First-principles data

As2Se2S in Cm by vdW-DF3-opt2 -> volume per atom 24 Å3/atom
rock-salt AgF in Fm-3m by DFT-r2SCAN -> volume per atom 15 Å3/atom; vs lab value: volume = 14.89 Å³/atom (diffraction)